DFT results

Task: estimate the r²SCAN result for Ba2Ti3O8 [C2/m].
Answer: V/N 14.4 A^3/atom

Task: estimate the r²SCAN+rVV10 result for a substitutionally disordered alloy of ZrxTi1−xTe2 (x = 0.238) [P-3m1].
Answer: V/N 28.2 A^3/atom

Q: What does r²SCAN give for a random alloy of Cu0.375Ag0.625AlSe2 [I-42d]?
A: The V/N is 23.4 A^3/atom.

Q: What does r²SCAN give for CuPO3F [P-1]?
A: The V/N is 13.2 A^3/atom.
Measurements on CuPO3F (P-1) find a volume of 13.04 Å³/atom (120 K, diffraction).

Task: estimate the r²SCAN result for Zr2Al4C5 [R-3m].
Answer: V/N 12.0 A^3/atom
In the lab, Zr2Al4C5 (R3m) shows a volume of 11.86 Å³/atom (diffraction).

Task: estimate the r²SCAN result for a substitutionally disordered alloy of Mo2.5V2.5Si3 [I4/mcm].
Answer: V/N 13.5 A^3/atom

Q: What does r²SCAN give for a substitutionally disordered alloy of AgxCu1−xGaO2 (x = 0.367) [R-3m]?
A: The V/N is 11.3 A^3/atom.

Q: What does r²SCAN give for Pd3Te4 [C2/m]?
A: The V/N is 23.6 A^3/atom.

Q: What does r²SCAN+rVV10 give for a substitutionally disordered alloy of MoxZr1−xS2 (x = 0.65) [R3m]?
A: The V/N is 19.4 A^3/atom.

Task: estimate the r²SCAN result for TbRh2B2C [I4/mmm].
Answer: V/N 12.3 A^3/atom

Task: estimate the r²SCAN result for a substitutionally disordered alloy of Nb3Si0.5B1.5 [P4/mbm].
Answer: V/N 13.5 A^3/atom

Q: What does r²SCAN give for AgTaO3 [R-3c]?
A: The V/N is 12.1 A^3/atom.
In the lab, AgTaO3 (R3c) shows a volume of 12.10 Å³/atom (diffraction).

Task: estimate the r²SCAN result for a substitutionally disordered alloy of Pd4S0.5Se0.5 [P-421c].
Answer: V/N 15.4 A^3/atom

Task: estimate the r²SCAN result for a substitutionally disordered alloy of Lu2RuTiO7 [Fd-3m].
Answer: V/N 11.5 A^3/atom

Task: estimate the r²SCAN result for Ag3FeF8 [P1].
Answer: V/N 16.4 A^3/atom

Q: What does r²SCAN give for a substitutionally disordered alloy of ZnSnxGe1−xP2 (x = 0.25) [I-42d]?
A: The V/N is 20.6 A^3/atom.

Q: What does r²SCAN+U give for Mg2Mo3O8 [P63mc]?
A: The V/N is 11.0 A^3/atom.
When it is measured, the volume is 10.93 Å³/atom (293 K, diffraction).

Task: estimate the r²SCAN result for a substitutionally disordered alloy of BaSn0.7Zr0.3(PO4)2 [C2/m].
Answer: V/N 14.4 A^3/atom

Task: estimate the r²SCAN result for higher manganese silicide Mn4Si7.
Answer: V/N 11.7 A^3/atom
In experiments on it, the volume is 12.12 Å³/atom (diffraction).

Q: What does r²SCAN give for a substitutionally disordered alloy of Cu2Cd0.25Mn0.75SiSe4 [Pmn21]?
A: The V/N is 21.9 A^3/atom.

Q: What does r²SCAN give for a substitutionally disordered alloy of Ba3V1.5As0.5O8 [R-3m]?
A: The V/N is 15.9 A^3/atom.

Q: What does r²SCAN give for pyrochlore In2Ge2O7?
A: The V/N is 10.5 A^3/atom.
As measured, In2Ge2O7 (C2/m) has a volume of 12.73 Å³/atom (300 K, diffraction).

Q: What does r²SCAN give for a random alloy of V3Ge0.25Ga0.75 [Pm-3n]?
A: The V/N is 13.9 A^3/atom.

Q: What does r²SCAN give for a random alloy of W0.5Mo0.5B [I41/amd]?
A: The V/N is 10.3 A^3/atom.